La4GeSbTe2 (P2/m) (wavelength: 633, thickness: 10) was studied in PBEsol, where its contrast of the reflectance between polarisations at 633 nm equals 4 points and its redness a* less yellowness b* equals -2.9.

Within r2SCAN+U, CrPdF6 (No. 2) is found to have a volume of 12.0 Å³ per atom.

γ-PbCsI3 (No. 62) was studied in r2SCAN+rVV10 with the gap of HSE06, with independent particles, where its film's extinction coefficient k at 248 nm equals 0.98 and its film's refractive index n at 248 nm equals 1.56.

Within r2SCAN+rVV10, from the Fermi surface, In3CdLi4 (No. 115) is found to have a mean plasma frequency of 5.40 eV.

Within r2SCAN+rVV10, ZnSr2S3 (No. 62) is found to have a density of 4.00 g/cm³, an energy above competing phases of 29 meV/atom and a cohesive energy of 4.41 eV/atom.

Within phonons alone in r2SCAN, at 300 K, AlAg8 (No. 139) is found to have a mean free path of electrons at 300 K of 23.2 nm and a phonon-limited resistivity at 300 K in r2SCAN, with any correction for spin-orbit coupling of 4.52 μΩ cm.

Within anisotropic Eliashberg theory in r2SCAN, CrVB2 (No. 38) is found to have a superconducting temperature by anisotropic Eliashberg theory in r2SCAN, with any correction for spin-orbit coupling of 2.4 K.

Ta3O2 (Aem2) was studied in r2SCANh, where its net moment equals 0.00 μB per atom.

Within r2SCAN+rVV10, Al2CaP2 (No. 194) is found to have a density of 2.44 g/cm³, an energy above competing phases of 24 meV/atom and a cohesive energy of 4.25 eV/atom.

GaDy3O6 (No. 36) was studied in AMSET (on r2SCAN's bands), where its mobility of electrons in the photodiode equals 75.2 cm²/(V s) and its mobility of holes in the photodiode equals 7.2 cm²/(V s).

Within r2SCAN+rVV10, Bi3Sb (R3m) is found to have a mean linear thermal expansion at 300 K in the full quasi-harmonic approximation by r2SCAN of 13.5 10⁻⁶/K and a share of the positive part of the expansion at 300 K that modes with a negative Grüneisen parameter cancel, by r2SCAN with dispersion forces of 3 %.

The (010) surface of Fe2Sc2Te5 (Cmc21) was studied in r2SCAN, where its surface energy equals 0.23 J/m².

Experimentally, Ga2HgS4 (I-4) has a band gap of 2.84 eV (defect chalcopyrite, 298 K). defect chalcopyrite Ga2HgS4 (No. 82) was studied in r2SCANh, where its theoretical band gap equals 2.68 eV.

Within r2SCAN, half-Heusler BiPdY (No. 216) is found to have an energy of formation of -1.04 eV per atom.

Within r2SCAN+rVV10, BeLi2SiS4 (No. 82) is found to have a volume of 17.6 Å³ per atom.

Fe3Ga2P4O16 (No. 2) was studied in r2SCAN+U, where its theoretical band gap equals 3.26 eV.

Al2MgO4 (No. 160) was studied in an optimally tuned hybrid (PBE-based), where its theoretical excess of the least direct gap over the band gap, by the optimally tuned hybrid equals 0.00 eV, its tuned share of exact exchange at short range equals 36.2 % and its spread of the Wannier function that it's tuned on equals 0.81 Å².

Ag5AuCd4 (P-1) was studied in anisotropic Eliashberg theory in r2SCAN, where its superconducting temperature by anisotropic Eliashberg theory in r2SCAN equals 0.0 K.

Within an index that was given by hand, Al5Cu5Sc2 (No. 47) (gap: HSE06, wavelength: 365, period: 100, width: 30, height: 150) (remark: with an index that was given by hand) is found to have a wire-grid extinction ratio at 365 nm of 23.4 dB, a wire-grid transmittance at 365 nm of 69 %, a film's refractive index n at 365 nm of 1.35 and a film's extinction coefficient k at 365 nm of 2.97.

L12 ScAl3 (Pm-3m) was studied in r2SCAN, where its volume equals 17.1 Å³ per atom.

Within r2SCAN, SnMg2GeP4 (No. 82) is found to have a density of 3.21 g/cm³, an energy above competing phases of 7 meV/atom and a cohesive energy of 3.42 eV/atom.

half-Heusler SnPtTi (gap: own, wavelength: 193, period: 100, width: 30, height: 150) was studied in r2SCAN, with independent particles, where its film's refractive index n at 193 nm equals 1.23 and its film's extinction coefficient k at 193 nm equals 2.58.

Within r2SCAN, Pr3NiGa (Pmc21) is found to have a density of 6.91 g/cm³, an energy above competing phases of 46 meV/atom and a states at Fermi level of 1.10 per eV per atom.

A (100) slab of Sn2CuBa (No. 63) was studied in LDA, where its work function equals 3.53 eV.

BaMnBiF (P4/nmm) (gap: HSE06, wavelength: 193, thickness: 500) was studied in r2SCAN with independent particles and HSE06's gap, where its spread of the onset of absorption between polarisations equals 0.79 eV, its absorption coefficient at 193 nm equals 116.91 per μm, its limiting solar efficiency of a film 500 nm thick equals 31.3 % and its electronic permittivity by independent particles equals 8.12.

When ZrSiTe (P4/nmm) is measured, the volume is 21.58 Å³/atom (diffraction). ZrSiTe (No. 129) was studied in rev-vdW-DF2, where its volume equals 21.8 Å³ per atom.

fergusonite NbLuO4 was studied in G₀W₀@r2SCAN (with r2SCAN's spin-orbit coupling added), where its theoretical least direct gap by G0W0 with spin-orbit coupling equals 5.78 eV and its theoretical excess of the least direct gap over the band gap by G0W0 with spin-orbit coupling equals 0.09 eV.

Within HSE06, ZnHg2S3 (No. 9) is found to have a theoretical least direct gap of 1.16 eV, a theoretical band gap with spin-orbit coupling of 1.15 eV, a density of 6.57 g/cm³ and an energy above competing phases of 9 meV/atom.

K3PaO4 (Cmmm) was studied in HSE06, where its volume equals 18.3 Å³ per atom.

Within r2SCAN, Zn5SeS4 (I-4) is found to have an energy of formation of -0.95 eV per atom.

A (013) slab of Sc2S3 (No. 70) was studied in r2SCAN, where its surface energy equals 0.56 J/m².

ErNaF4 (No. 141) was studied in r2SCAN (remark: 4f moments left out), where its net moment equals 0.00 μB per atom.